Debye temperature: calculated and measured

A15 Nb3Sb: lab: 345 K (by calorimetry) | calculated: PET-OMat-S (machine-learned potential) 307.1 K; r2SCAN, from the elastic constants 389 K; DFT (r2SCAN) 390.3 K; SevenNet-0 (machine-learned potential) 355.8 K; DFT (PBEsol) 395.4 K; PET-OMAD-S (machine-learned potential) 379.5 K; DFT (PBE) 380.8 K
BaMgF4 (Cmc21): lab: 367.4 K (orthorhombic, 293 K, from elastic constants, from room-temperature elastic constants, Hill average, ultrasonic pulse) | calculated: DFT (r2SCAN) 372 K
Mo3Al2C (P4132): lab: 315 K (polycrystal, calorimetric, low-temperature normal-state specific heat in magnetic field); 338.5 K (filled beta-Mn structure, cubic, calorimetric, relaxation calorimetry); 338 K (from the low-temperature heat capacity, on a polycrystal) | calculated: DFT (r2SCAN) 495 K
Sr2MnZn2As2O2 (I4/mmm): lab: 252 K (polycrystal, calorimetric, T^3 term of heat capacity) | calculated: DFT (r2SCAN) 348 K